Task: estimate the DFT-LDA result for held-flat layered hexagonal ZnO with Se on the anion site at 2.08% occupancy (stress-free, Zn48O47Se cell) (remark: not checked against measurements).
Answer: lattice parameter a 3.383 angstrom and c 4.469 angstrom

Task: estimate the r2SCAN+rVV10 result for cobalt-doped ZnO, rocksalt phase, doping level 8.33% of cation sites (stress-free, one quasi-random Zn44Co4O48 cell) (remark: not checked against measurements).
Answer: lattice parameter a 4.252 angstrom

Task: estimate the r²SCAN result for Hf₀.₅Zr₀.₅O₂ (polar orthorhombic, No. 29) doped with Al and Ta on 6.25% and 6.25% of the cation sites respectively ((001) film at 0% biaxial strain, one quasi-random Hf14Zr14Al2Ta2O64 cell) (remark: not checked against measurements).
Answer: lattice parameter a 5.274 angstrom, b-axis length 5.010 angstrom and c 5.053 angstrom

Task: estimate the r2SCAN+rVV10 result for Al₀.₇₅Sc₀.₂₅N:Si with compensating cation vacancies, layered hexagonal with the layers fixed flat, cation-site fractions 6.25% Si and 2.08% vacant (clamped to the wurtzite phase's (0001) plane at +3% biaxial strain, one quasi-random Al32Sc12Si3N48 cell) (remark: not checked against measurements).
Answer: lattice parameter a 3.309 angstrom and c 4.346 angstrom

Task: estimate the r²SCAN result for polar orthorhombic (Pca21) HfO2 with Y on 6.25% of the cation sites and W on 3.12% of the cation sites (stress-free, one quasi-random Hf29Y2WO64 cell) (remark: not checked against measurements).
Answer: lattice parameter a 5.260 angstrom, b-axis length 5.046 angstrom and c 5.074 angstrom

Task: estimate the r2SCAN+rVV10 result for cubic zinc-blende Al₀.₇₅Sc₀.₂₅N with 8.33% of the cations substituted by Zn and 8.33% by Zr (stress-free, one quasi-random Al28Sc12Zr4Zn4N48 cell) (remark: not checked against measurements).
Answer: lattice parameter a 4.558 angstrom

Q: What does DFT-LDA give for perovskite KTaO₃ with 1 Ta replaced by Nb in a supercell of 8 formula units (stress-free, space group Pm-3m, pseudocubic axes a ≤ b ≤ c) (remark: not checked against measurements)?
A: The lattice parameter a is 3.957 angstrom, the cell length b is 3.957 angstrom, the lattice constant c is 3.957 angstrom, the V_cell/Z is 61.97 Å³ and the mean octahedron–anion–octahedron bond angle is 180.0 degrees.

Task: estimate the DFT-LDA result for polar o-Hf₀.₇₅Zr₀.₂₅O₂ with 12.5% of the cations replaced by Ga and 3.12% of the O sites left vacant as compensation (stress-free, one quasi-random Hf21Zr7Ga4O62 cell) (remark: not checked against measurements).
Answer: lattice parameter a 5.185 angstrom, b-axis length 4.968 angstrom and c 5.005 angstrom

Q: What does GGA-PBEsol give for (Zn, Ti) co-doped layered hexagonal Al₀.₆₇Sc₀.₃₃N with 8.33% Zn and 8.33% Ti on the cation sites, layers held flat (stress-free, one quasi-random Al24Sc16Ti4Zn4N48 cell) (remark: not checked against measurements)?
A: The lattice parameter a is 3.456 angstrom and the c is 4.315 angstrom.

Task: estimate the GGA-PBEsol result for SrTiO₃ (perovskite, 8 f.u. cell, 2 Nd in place of Sr, 2 Al in place of Ti) (one quasi-random cell, stress-free, space group Cm, pseudocubic axes a ≤ b ≤ c) (remark: not checked against measurements).
Answer: lattice parameter a 3.841 angstrom, cell length b 3.858 angstrom, lattice constant c 3.858 angstrom, V_cell/Z 57.18 Å³, mean octahedron–anion–octahedron bond angle 167.3 degrees and largest cell-angle deviation Δθ_max from 90° 0.2 degrees

Q: What does r²SCAN give for Be (beryllium) (space group P6₃/mmc, hexagonal)?
A: The lattice parameter a is 2.263 angstrom and the lattice constant c is 3.570 angstrom.

Q: What does r2SCAN+rVV10 give for Hf₀.₅Zr₀.₅O₂ (polar orthorhombic, No. 29) doped with La and P on 3.12% and 3.12% of the cation sites respectively (stress-free, one quasi-random Hf15Zr15LaPO64 cell) (remark: not checked against measurements)?
A: The lattice parameter a is 5.272 angstrom, the b-axis length is 5.054 angstrom and the c is 5.100 angstrom.

Q: What does GGA-PBEsol give for (Mg, Ge) co-doped layered hexagonal GaN with 8.33% Mg and 8.33% Ge on the cation sites, layers held flat (stress-free, one quasi-random Ga40Mg4Ge4N48 cell) (remark: not checked against measurements)?
A: The lattice parameter a is 3.329 angstrom and the c is 4.647 angstrom.

Q: What does r2SCAN+rVV10 give for layered hexagonal (held flat) GaN with Zn on 8.33% of the cation sites and Hf on 8.33% of the cation sites (clamped to the wurtzite phase's (0001) plane at -2% biaxial strain, one quasi-random Ga40Zn4Hf4N48 cell) (remark: not checked against measurements)?
A: The lattice parameter a is 3.156 angstrom and the c is 5.237 angstrom.

Task: estimate the DFT-LDA result for layered hexagonal (held flat) AlN with Sr on 12.5% of the cation sites and Sn on 12.5% of the cation sites (stress-free, one quasi-random Al36Sr6Sn6N48 cell) (remark: not checked against measurements).
Answer: lattice parameter a 3.484 angstrom and c 4.272 angstrom

Q: What does DFT-LDA give for Ruddlesden-Popper-type Sr₅Ti₄O₁₃ with 2 K and 2 Ta substituting for Sr and Ti, respectively, per 2 formula units (lowest arrangement found, stress-free, space group C2, the ideal Ruddlesden-Popper cell's axes a ≤ b) (remark: not checked against measurements)?
A: The lattice parameter a is 3.860 angstrom, the cell length b is 3.860 angstrom, the lattice constant c is 36.198 angstrom, the V_cell/Z is 269.71 Å³ and the mean octahedron–anion–octahedron bond angle is 169.7 degrees.

Task: estimate the r2SCAN+rVV10 result for rock-salt AlN co-doped with 8.33 at.% Mg and 8.33 at.% Ge (cation basis) (stress-free, one quasi-random Al40Mg4Ge4N48 cell) (remark: not checked against measurements).
Answer: lattice parameter a 4.066 angstrom

Q: What does DFT-LDA give for rutile TiO₂ with 2 Al_Ti and 1 V_O per 8-f.u. cell (lowest arrangement found, (110) film strained 50% of the way to the lattice of RuO2, space group Cm, the ideal rutile cell's axes a ≤ b) (remark: not checked against measurements; the film keeps a shear from its dopants' order)?
A: The lattice parameter a is 4.467 angstrom, the cell length b is 4.467 angstrom and the lattice constant c is 3.003 angstrom.

Q: What does GGA-PBEsol give for (B, Y) co-doped layered hexagonal AlN with 8.33% B and 8.33% Y on the cation sites, layers held flat (stress-free, one quasi-random Al40B4Y4N48 cell) (remark: not checked against measurements)?
A: The lattice parameter a is 3.316 angstrom and the c is 4.279 angstrom.

Task: estimate the r2SCAN+rVV10 result for a B1-MgO/B1-CaO (111) superlattice (3 and 1 cation planes in turn, stress-free, space group R-3m, pseudocubic axes a ≤ b ≤ c) (remark: not checked against measurements).
Answer: lattice parameter a 4.342 angstrom, cell length b 4.342 angstrom, lattice constant c 4.342 angstrom, V_cell/Z 20.47 Å³ and largest cell-angle deviation Δθ_max from 90° 0.2 degrees

Q: What does r2SCAN+rVV10 give for layered hexagonal (held flat) GaN with Mg on 25% of the cation sites and W on 8.33% of the cation sites (stress-free, one quasi-random Ga32Mg12W4N48 cell) (remark: not checked against measurements)?
A: The lattice parameter a is 3.401 angstrom and the c is 4.558 angstrom.

Q: What does GGA-PBEsol give for (Na, Al) co-doped layered hexagonal ZnO with 4.17% Na and 4.17% Al on the cation sites, layers held flat (stress-free, one quasi-random Zn44Na2Al2O48 cell) (remark: not checked against measurements)?
A: The lattice parameter a is 3.418 angstrom and the c is 4.462 angstrom.

Q: What does r2SCAN+rVV10 give for rutile-phase TiO₂ containing 1 Sc and 1 Sb in place of Ti atoms per 16 formula units (lowest arrangement found, stress-free, space group Fmm2, the ideal rutile cell's axes a ≤ b) (remark: not checked against measurements; its symmetry isn't settled)?
A: The lattice parameter a is 4.603 angstrom, the cell length b is 4.603 angstrom, the lattice constant c is 2.980 angstrom, the V_cell/Z is 31.57 Å³ and the largest cell-angle deviation Δθ_max from 90° is 0.1 degrees.

Q: What does DFT-LDA give for cubic zinc-blende ZnO with 16.7% of the cations substituted by Li and 16.7% by In (stress-free, one quasi-random Zn32Li8In8O48 cell) (remark: not checked against measurements)?
A: The lattice parameter a is 4.533 angstrom.

Task: estimate the DFT-LDA result for GaN (wurtzite), Be content 25% and Zr content 25% of cation sites (stress-free, one quasi-random Ga24Be12Zr12N48 cell) (remark: not checked against measurements).
Answer: lattice parameter a 3.203 angstrom and c 4.953 angstrom

Q: What does DFT-LDA give for rock-salt AlN co-doped with 4.17 at.% Li and 8.33 at.% Hf (cation basis) (stress-free, one quasi-random Al42Hf4Li2N48 cell) (remark: not checked against measurements)?
A: The lattice parameter a is 4.078 angstrom.

Q: What does RPBE give for intermetallic ScPtGa (space group Pnma, orthorhombic)?
A: The lattice parameter a is 6.453 angstrom, the b-axis length is 4.401 angstrom and the lattice constant c is 7.6338 angstrom.
Experiment gives it a = 6.308, b = 4.334, c = 7.514 Å (Guinier powder XRD, on the paper's own axes).

Task: estimate the DFT-LDA result for polar o-ZrO₂ with 12.5% of the cations replaced by Eu and 3.12% of the O sites left vacant as compensation (stress-free, one quasi-random Zr28Eu4O62 cell) (remark: not checked against measurements; a more distorted form of the stress-free polar phase is lower).
Answer: lattice parameter a 5.229 angstrom, b-axis length 5.068 angstrom and c 5.120 angstrom

Q: What does GGA-PBEsol give for zinc blende Al0.67Sc0.33N with Zn on 8.33% of the cation sites and O on 8.33% of the anion sites (stress-free, one quasi-random Al28Sc16Zn4N44O4 cell) (remark: not checked against measurements)?
A: The lattice parameter a is 4.545 angstrom.

Q: What does GGA-PBEsol give for layered hexagonal GaN doped with 33.3 cat% Lu, held flat (clamped to the wurtzite phase's (0001) plane at -3% biaxial strain, one quasi-random Ga32Lu16N48 cell) (remark: not checked against measurements)?
A: The lattice parameter a is 3.258 angstrom and the c is 5.841 angstrom.

Task: estimate the DFT-LDA result for oxygen-substituted layered hexagonal AlN, held flat, with O on 6.25% of anion sites and charge-compensating vacancies on 2.08% of cation sites (clamped to the wurtzite phase's (0001) plane at -3% biaxial strain, Al47N45O3 cell) (remark: not checked against measurements).
Answer: lattice parameter a 2.997 angstrom and c 4.510 angstrom

Q: What does r2SCAN+rVV10 give for zinc blende Zn0.67Mg0.33O with Zr on 4.17% of the cation sites and compensating vacancies on 4.17% of the cation sites (stress-free, one quasi-random Zn28Mg16Zr2O48 cell) (remark: not checked against measurements)?
A: The lattice parameter a is 4.543 angstrom.